Computed values

Q: What does GGA-PBEsol give for HfCo3Zn2 [P4/mmm]?
A: The volume is 12.5 Å³/atom.

Task: estimate the TM result for B3 CaTe.
Answer: volume 43.7 Å³/atom
When CaTe (Fm-3m) is measured, the volume is 31.93 Å³/atom (diffraction).

Task: estimate the WC result for rhombohedral PdSnTe₂ [R-3m, #166].
Answer: volume 25.4 Å³/atom

Q: What does PET-OMat-S (machine-learned potential) give for cubic CrCo₂Zn [Fm-3m, #225]?
A: The volume is 11.4 Å³/atom.

Task: estimate the r²SCAN result for cubic Cu [Fm-3m, #225].
Answer: volume 11.4 Å³/atom
Experiment gives Cu (Fm-3m) a volume of 11.81 Å³/atom (diffraction).

Q: What does LDA give for monoclinic HfSTe [C2/m, #12]?
A: The volume is 25.7 Å³/atom.

Task: estimate the HSE result for NiGe2 [Pnnm].
Answer: volume 15.2 Å³/atom

Task: estimate the PBEsol+D4 result for CsRbNa2S2 [P4mm].
Answer: volume 27.8 Å³/atom

Task: estimate the r²SCAN result for rhombohedral Cd₇S₂Se₂Te₃ [R3m, #160].
Answer: volume 30.4 Å³/atom

Q: What does GGA-PBEsol give for MgZnO2 [Cmmm] (at 4.5 GPa)?
A: The volume is 11.9 Å³/atom.

Q: What does MACE-MPA-0 (machine-learned potential) give for tetragonal ordered Ba₀.₅Ca₀.₅Mg [P4/mmm, #123]?
A: The volume is 36.3 Å³/atom.

Q: What does r²SCAN give for Cu2HgIn2Se4S [Cm]?
A: The volume is 24.8 Å³/atom.

Task: estimate the r²SCAN+SOC result for cubic Cd₇Sn [Fm-3m, #225].
Answer: volume 22.4 Å³/atom

Q: What does EAM (force field) give for Fe7Pd [R-3m]?
A: The volume is 12.0 Å³/atom.

Task: estimate the HSE result for orthorhombic InGaAl₃Sb₅ [Imm2, #44].
Answer: volume 30.3 Å³/atom

Q: What does rMS-RPBEl give for cubic MnGa₄ [Im-3m, #229] (at 2 GPa)?
A: The volume is 16.9 Å³/atom.

Q: What does TM give for monoclinic ordered Mg₀.₇₅Zn₀.₂₅O [C2/m, #12]?
A: The volume is 9.4 Å³/atom.

Task: estimate the r²SCAN+D3(BJ) result for triclinic Hf₂Se₄BrCl₃ [P1, #1].
Answer: volume 25.7 Å³/atom

Task: estimate the r²SCAN+D3(BJ) result for tetragonal Cs₂CaI₂Cl₂ [I4/mmm, #139].
Answer: volume 45.9 Å³/atom

Q: What does HSE give for tetragonal TiTa₂Mo₃ [P4/mmm, #123]?
A: The volume is 16.2 Å³/atom.

Q: What does OFR2 give for PdPtF6 [R-3] (-1% uniaxial strain along [0001])?
A: The volume is 12.9 Å³/atom.
In experiments on unstrained PdPtF6 (R-3), the volume is 13.11 Å³/atom (diffraction).

Q: What does rVV10 give for monoclinic BiSI [P2₁/m, #11]?
A: The volume is 35.0 Å³/atom.
In the lab, BiSI (Pnma) shows a volume of 29.62 Å³/atom (diffraction).

Task: estimate the rVV10 result for monoclinic ZrSeTe [C2/m, #12] (-1.6% uniaxial strain along [100]).
Answer: volume 28.7 Å³/atom

Task: estimate the HSE result for HfTiN2 [I41/amd].
Answer: volume 10.6 Å³/atom

Task: estimate the GGA-PBEsol result for Cs2AuInH6 [Cm].
Answer: volume 20.3 Å³/atom

Task: estimate the HISS+SOC result for orthorhombic WMoRuCu [Pmm2, #25].
Answer: volume 14.0 Å³/atom

Q: What does GGA-PBEsol give for monoclinic NaInSe₂ [C2, #5]?
A: The volume is 26.0 Å³/atom.
In the lab, NaInSe2 (R-3m) shows a volume of 23.79 Å³/atom (diffraction).

Q: What does SevenNet-0 (machine-learned potential) give for Hf2MoSi6 [C222]?
A: The volume is 15.2 Å³/atom.

Q: What does TPSSh give for trigonal CsAgHfF₆ [P312, #149]?
A: The volume is 22.5 Å³/atom.

Task: estimate the r²SCAN+SOC result for cubic NiCuTe [F-43m, #216] (-1% biaxial strain in the (001) plane).
Answer: volume 16.4 Å³/atom

Q: What does HSE give for orthorhombic Ti₂WAl₃ [Cmmm, #65]?
A: The volume is 15.6 Å³/atom.

Q: What does PET-OMat-S (machine-learned potential) give for tetragonal CaMgZn [I4mm, #107]?
A: The volume is 24.5 Å³/atom.